Simulation summary

r²SCAN gives GaTlF4 (I4/mcm) a computed energy band gap of 4.60 eV.
HSEsol gives CsNaCdTe2 (P3m1) a computed energy band gap of 1.39 eV.
HSE06 predicts that Rb2O (P4/nmm) has a computed energy band gap of 2.78 eV.
HSEsol gives AgNaGeS3 (Cc) a computed energy band gap of 2.59 eV.
HSE06 gives PbHfF6 (R-3) a computed energy band gap of 7.07 eV.
HSE06 gives HgRb3Cl5 (Fm-3m) a computed energy band gap of 4.15 eV.
HSE06 predicts that Tl2HgSe2 (C2/m) has a computed energy band gap of 1.14 eV.
HSE06 gives IrSn2KS6 (C2/m) a computed energy band gap of 2.63 eV.
HSE06 gives tetragonal TiPbO3 (P4mm) a computed energy band gap of 3.21 eV.
HSE06 gives SrThI6 (P-31c) a computed energy band gap of 4.03 eV.
r2SCAN+U+rVV10 gives MnCsCl3 (R-3m) a computed energy band gap of 4.50 eV.
GW (G0W0@r2SCAN) predicts that petedunnite (ZnCaSi2O6) (C2/c) has a computed energy band gap of 7.35 eV.
r2SCAN+D4 predicts that Bi3Sb2Te4I (R3m) has a computed energy band gap of 0.06 eV.
HSE06 predicts that ordered Rb0.25K0.75Cl (Im-3m) has a computed energy band gap of 6.45 eV.
HSE06 gives KAsF6 (R-3) a computed energy band gap of 8.15 eV.
HSE06 predicts that TlAuSe2 (P4/mbm) has a computed energy band gap of 0.21 eV.
When ZnS (phase not stated) is measured, the band gap is 3.6 eV (bulk). r²SCAN gives ZnS (I-43d) a computed energy band gap of 2.33 eV.
HSE06 predicts that Y7Ca2Rb7Se16 (R3m) has a computed energy band gap of 1.51 eV.
When HgIBr (alloy, Cmc21) is measured, the band gap is 2.7 eV (approximate absorption edge from UV-vis diffuse reflectance). HSE06 gives HgIBr (Cmc21) a computed energy band gap of 3.10 eV.
HSE06 gives InAuBa2O6 (Fm-3m) a computed energy band gap of 1.27 eV.
r2SCAN+U gives Ti3K2F11 (Amm2) a computed energy band gap of 1.84 eV.
HSE06 gives TaCrRa2O6 (Fm-3m) a computed energy band gap of 4.10 eV.
r²SCAN predicts that LiRh8 (I4/mmm) has a computed energy band gap of 0.00 eV.
When SnTe (NaCl type, Fm-3m) is measured, the band gap is 0.18 eV (at L). HSE06 predicts that SnTe (R3m) has a computed energy band gap of 0.34 eV.